* ScMnRh$_2$ intermetallic in P4/mmm, Ag on the Rh site, 1 out of 16: r2SCAN+rVV10 density of states within about 0.4 eV of the Fermi level 0.365 states/eV per atom, spin polarisation near the Fermi level 24.47 %, net spin moment of the cell 36.12 μB, largest spin moment on one atom 4.066 μB
* ordered Ba$_{0.5}$Ca$_{0.5}$Au in Fm-3m, neutral Ca on the Au site, periodic cell with 32 atoms: PBEsol density of states within about 0.4 eV of the Fermi level 0.641 states/eV per atom
* Ti$_8$C$_3$P$_2$N$_3$ in P-3m1: r2SCAN+D3(BJ) density of states within about 0.4 eV of the Fermi level 0.310 states/eV per atom
* Mn$_2$FePt$_3$Ni$_6$ intermetallic in P4/mmm: PBEsol density of states within about 0.4 eV of the Fermi level 0.929 states/eV per atom, spin polarisation near the Fermi level -5.21 %, largest spin moment on one atom 3.370 μB
* BaMgPt$_2$In intermetallic in I-4m2: r2SCAN+SOC density of states within about 0.4 eV of the Fermi level 0.459 states/eV per atom
* Ta$_2$Hf$_2$Se$_7$Te in Pm: r2SCAN density of states within about 0.4 eV of the Fermi level 0.359 states/eV per atom
* ordered Hf$_{1.25}$Zr$_{0.75}$S in Cm: r2SCAN (remark: doubtful: the average over energy may be far from the value at the Fermi level itself, and can even change the other way) density of states within about 0.4 eV of the Fermi level 0.450 states/eV per atom
* Ti$_3$SiGe$_2$ in P6$_3$/mmc, Nb on the Ti site (next to 6 Ge), 1 out of 18: PBEsol density of states within about 0.4 eV of the Fermi level 0.429 states/eV per atom
* Pt3TeSSe4 in P3m1, no. 156: LDA density of states within about 0.4 eV of the Fermi level 0.277 states/eV per atom
* RuPt12Pd3 in P4/mmm, Au substituting for Pt (site 4 of 5), 1 in 24: OFR2 density of states within about 0.4 eV of the Fermi level 1.485 states/eV per atom
* Y3Cu2Ga7 in R-3m, neutral B interstitial, 48-atom cell: optB88-vdW density of states within about 0.4 eV of the Fermi level 0.333 states/eV per atom
* CoPd3Zr2Si4 in C222: AM05 density of states within about 0.4 eV of the Fermi level 0.550 states/eV per atom, spin polarisation near the Fermi level -0.13 %, largest spin moment on one atom 0.702 μB
* YPdZn intermetallic in P31m, Hf on the Y site, 1 out of 9: optPBE-vdW density of states within about 0.4 eV of the Fermi level 0.687 states/eV per atom
* CV2 in P-3m1, Br substituting for C, 1 in 9: r2SCAN density of states within about 0.4 eV of the Fermi level 0.646 states/eV per atom
* cobalt boride (Co$_3$B) in I-42m: r2SCAN density of states within about 0.4 eV of the Fermi level 0.737 states/eV per atom, spin polarisation near the Fermi level -52.77 %, largest spin moment on one atom 1.719 μB; vs measured: Co3B (Pnma): ordered moment 1.116 μB (for Co, saturation magnetization)
* LaCrFeP2 in I-4m2, Cu substituting for Fe, 1 in 5: r2SCAN+rVV10 density of states within about 0.4 eV of the Fermi level 0.539 states/eV per atom, spin polarisation near the Fermi level 4.88 %, net spin moment of the cell 17.88 μB, largest spin moment on one atom 2.232 μB